Calculated properties

With HSE06, we obtain for VMo3 (space group Immm) a volume of 15 Å³ per atom. Calculations on 3R-copper gallium oxide (+1.6% strain along the [0001] axis, no transverse cell relaxation) with LDA yield a calculated smallest direct gap of 1.742 eV. When unstrained CuGaO2 (Pna21) is measured, the band gap is 1.47 eV (powder, diffuse reflectance absorption edge). Calculations on Sc2NiAl (space group P4/mmm) with PBEsol yield an energy of formation of -0.5 eV per atom. Calculations on B5N3PAs (space group Imm2) with LDA yield a calculated band gap of 0.3 eV. Calculations on CuIn3P2S2 (space group P-4m2) with HSE12s yield a calculated band gap of 1.3 eV. Calculations on NiMgGe (space group P4/nmm) with r2SCAN yield a volume of 16 Å³ per atom. As measured, NiMgGe (Pnma) has a volume of 15.25 Å³/atom (293 K, diffraction). Calculations on Sc3VP4 (space group P3m1) with HSE06 yield a volume of 17 Å³ per atom. Calculations on Ba2CuPdSn6 (space group Amm2) with r2SCAN+SOC yield a density of states within about 0.4 eV of the Fermi level of 0.331 states/eV per atom. Calculations on RbBe4As3 (space group P4/mmm) with HSE06 yield a calculated band gap of 1.1 eV. With r2SCAN+D3(BJ), we obtain for HfSnPtSe6 (space group R3) (P = 3 GPa) a change in volume of -7.698 %. With MS2, we obtain for Hf5Pt3 (space group P-4m2) a density of states within about 0.2 eV of the Fermi level of 0.719 states/eV per atom. With rev-vdW-DF2, we obtain for τ-manganese aluminum a net moment of 1.1 μB per atom. With HSE06, we obtain for chalcopyrite ZnSnN2 (space group I-42d) (at 5 GPa) a lowest optical phonon at the zone centre (negative if imaginary) of 146.5 cm⁻¹. Calculations on NaMnCl3 (space group R-3) (-3% biaxial strain in the (11-20) plane) with optB86b-vdW yield a net moment of 1.0 μB per atom. With PBEsol, we obtain for Y2S3 (yttrium(III) sulfide) (space group P-3m1) a volume of 23 Å³ per atom. Experiment gives Y2S3 (P21/m) a volume of 23.57 Å³/atom (293 K, diffraction). With PBEsol, we obtain for MnGa (space group Cmcm) a lowest optical phonon at the zone centre (negative if imaginary) of 71.05 cm⁻¹. Calculations on CdIn2GeN4 (space group I-42m) with PBEsol yield a volume of 14 Å³ per atom. Calculations on SrSbBiO6 (space group P312) (+3% [11-20] uniaxial strain) with HSE06 yield a calculated band gap of 3.1 eV. Calculations on Pd3NaAg2O6 (space group P2/m) with PBEsol+DMFT yield a largest lasting moment of a d shell in the paramagnet of 0.006 μB, a largest instantaneous moment of a d shell of 0.864 μB and a mass enhancement of the quasiparticles of 1.020. With r2SCAN, we obtain for Cs2AgF3 (space group Immm) (remark: doubtful) a hole mass (harmonic mean over directions) of 4.828 m_e. With r2SCAN+rVV10, we obtain for L12 CrPd3 (space group Pm-3m) (remark: not the ground state) a net moment of 0.8 μB per atom. Calculations on Ca2ZrMnO6 (space group Fm-3m) with SCAN (remark: not the ground state; doubtful: it includes the strain energy of another functional's geometry) yield an energy of formation of -3.1 eV per atom. Calculations on Ba3Lu2O7 (space group I4/mmm) (+2% biaxial strain parallel to (110), zero out-of-plane strain) with r2SCAN+D3(BJ)-ATM yield a density of states within about 0.4 eV of the Fermi level of 0.964 states/eV per atom, an energy relative to the unstrained cell of 10.08 meV/atom and a mean in-plane stress, positive in tension of 4.355 GPa. With WC, we obtain for zinc-blende MgSe (space group F-43m) (-0.75% biaxial strain in the (110) plane) a volume of 26 Å³ per atom. Calculations on Mg4HgZnO6 (space group P-3m1) with PBEsol (remark: doubtful) yield a static permittivity of 23. Calculations on Mg3Zn3S2Se4 (space group Cm) (+2% strain along the [010] axis, no transverse cell relaxation) with MACE-MPA-0 (machine-learned potential) (remark: without LO-TO splitting) yield a top optical phonon of 314 cm⁻¹. Calculations on BaSr2Mg (space group Fm-3m) with HSE06 yield a longitudinal speed of sound in a polycrystal of 2.825 km/s, a transverse speed of sound in a polycrystal of 1.677 km/s and an elastic Debye temperature of 154.2 K. Calculations on K2BaSnI6 (space group R3) with HSE06 (remark: without LO-TO splitting) yield a top optical phonon of 105 cm⁻¹. With r2SCAN, we obtain for CdIn4P4S (space group R3m) an energy of formation of -0.5 eV per atom. Calculations on Ca2ZnO2ClBr (space group I4mm) with PBEsol (remark: without LO-TO splitting) yield a top optical phonon of 591 cm⁻¹. Calculations on rock-salt TaC (space group Fm-3m) (-0.8% biaxial strain in the (110) plane) with PBEsol yield an electron-phonon coupling constant λ of 0.745 and an electrons' mean free path at 300 K of 4.953 nm. As measured, unstrained TaC (Fm-3m) has an electron–phonon coupling constant of 0.62. With PBEsol, we obtain for SbPO4 (antimony phosphate) (space group Cmcm) a static permittivity of 36.